DFT results

Within HSE06, lead tin fluoride (PbSnF6) in R-3 is found to have a theoretical minimum direct energy gap of 7.08 eV. Within r²SCAN, CuAu-type LiBi (no spin) is found to have an average volume per atom of 23.9 Å³ per atom. Experiment gives Lu2O3 (I213) a volume of 13.94 Å³/atom (diffraction). A-type Lu2O3 in P-3m1 was studied in HSE06, where its average volume per atom equals 12.8 Å³ per atom. Within r²SCAN, the Ca-Y-Rh compound CaYRh in Pnma is found to have an average volume per atom of 25.2 Å³ per atom. calcium carbide (Ca2C3) in Pnnm was studied in HSE06, where its theoretical bandgap equals 2.26 eV. Within r²SCAN+rVV10, sodium nickel oxide (Na3Ni10O20) in Pmma is found to have a theoretical minimum direct energy gap of 0.56 eV. In the lab, Bi2S3 (Pnma) shows a volume of 25.11 Å³/atom (diffraction). bismuthinite (Bi2S3) was studied in r²SCAN+D4, where its average volume per atom equals 25.3 Å³ per atom. Within HSE06, RbSiON in Pca21 is found to have a theoretical minimum direct energy gap of 5.37 eV.